First-principles data

cubic IrTcHf₂ (Fm3̄m, No. 225) by r2SCAN -> mean atomic volume 17 A^3/atom
cubic Sn₇Fe₈La₂₁C₁₂ (Fm3̄m, No. 225) by r2SCAN -> mean atomic volume 24 A^3/atom [measured: volume 23.84 Å³/atom (293 K, diffraction)]
trigonal Pb₂TeBr₂ (P3̄m1, No. 164) by r2SCAN+rVV10 -> mean atomic volume 35 A^3/atom
orthorhombic RhNiMo₂ (Pmmn, No. 59) by r2SCAN -> mean atomic volume 14 A^3/atom
rhombohedral TlNaS₂ (R3̄m, No. 166) by r2SCAN -> mean atomic volume 22 A^3/atom
Ca2Au7In (P-4m2) by r2SCAN -> mean atomic volume 22 A^3/atom
Y2Cu3Ga2 (C2/m) by r2SCAN -> mean atomic volume 18 A^3/atom
monoclinic KSrC₂O₆ (C2/c, No. 15) by r2SCAN -> mean atomic volume 15 A^3/atom
rhombohedral AuRbCsBr (R3m, No. 160) by r2SCAN+rVV10 -> mean atomic volume 43 A^3/atom
Mo2Ru5SiB2 (P4/mbm) by r2SCAN -> mean atomic volume 12 A^3/atom
hexagonal Y₃Ge₃Si₂ (P6̄2m, No. 189) by r2SCAN -> mean atomic volume 21 A^3/atom
triclinic CrVP₄O₁₄ (P1, No. 1) by r2SCAN+U -> mean atomic volume 13 A^3/atom
monoclinic Au₂K₃RbAs₂ (Pm, No. 6) by r2SCAN+rVV10 -> mean atomic volume 29 A^3/atom
Na2CrZrSe4 (P2/m) by r2SCAN -> mean atomic volume 22 A^3/atom
C14H16F2O2 (P-1) by r2SCAN+rVV10 -> mean atomic volume 9 A^3/atom
rhombohedral Cr₃MnSe₈ (R3̄m, No. 166) by r2SCAN+rVV10 -> mean atomic volume 21 A^3/atom
tetragonal Zn₄AuAg₄ (I4/mmm, No. 139) by r2SCAN -> mean atomic volume 16 A^3/atom
KGaSb (Pmmn) by r2SCAN+rVV10 -> mean atomic volume 31 A^3/atom
orthorhombic Ga₃Rh₅ (Cmmm, No. 65) by r2SCAN -> mean atomic volume 14 A^3/atom
monoclinic Zr₂NaK₃Te₆ (C2/m, No. 12) by r2SCAN+rVV10 -> mean atomic volume 33 A^3/atom
tetragonal AuAgMg₂ (P4/mmm, No. 123) by r2SCAN -> mean atomic volume 18 A^3/atom
tetragonal Cu₄Nb₅Ge₄ (I4/m, No. 87) by r2SCAN -> mean atomic volume 15 A^3/atom
hexagonal potassium nickel trichloride (P6₃cm, No. 185) by r2SCAN+U -> mean atomic volume 24 A^3/atom [measured: volume 23.80 Å³/atom (diffraction)]
NaPb2NpBr8 (P2/m) by r2SCAN+U -> mean atomic volume 36 A^3/atom